Calculated properties

We ran r2SCAN on the (001) surface of PrMo2Si2C (space group P4/mmm) and found that its H adsorption energy (r2SCAN) is -0.49 eV, its adsorption energy of OH calculated with the r²SCAN functional is -1.554 eV and its r2SCAN adsorption energy of H relative to that of OH is 1.07 eV.
We ran DD-RSH-CAM on α-NaVO$_3$ (space group C2/c) and found that its calculated bandgap energy is 7.2 eV. In the lab, NaVO3 (C2/c) shows a band gap of 3.1 eV (powder, 295 K, diffuse reflectance).
When La8Sn5Bi (space group I-4) is calculated with r2SCAN+rVV10, the formation enthalpy is -1.0 eV/atom.
When TiMoS3 (space group P21/m) is calculated with r2SCAN, the formation enthalpy is -1.2 eV/atom.
When CuTa$_3$O$_8$ (space group P2$_1$/c) is calculated with HSE06, the calculated direct gap E$_g$^dir is 2.35 eV and the calculated SOC-corrected band gap is 2.21 eV.
When Pb$_3$SnTe$_4$ (space group Pm$\bar{3}$m) is calculated with r2SCAN+rVV10, the magnetic moment per atom is 0.0 μB/atom.
We ran r2SCAN on a (130)-oriented Hf$_2$ZrAlN surface (space group Cmcm) (remark: on (130), next to Hf) and found that its kinetic barrier to dissociation of surface-bound H$_2$O with the r2SCAN meta-GGA is 0.35 eV and its H$_2$O dissociation TS energy (r2SCAN) is -0.655 eV.
When ScHf$_4$N$_5$ (space group R$\bar{3}$m) is calculated with r2SCAN+rVV10, the G-modulus is 175 GPa and the E is 432 GPa.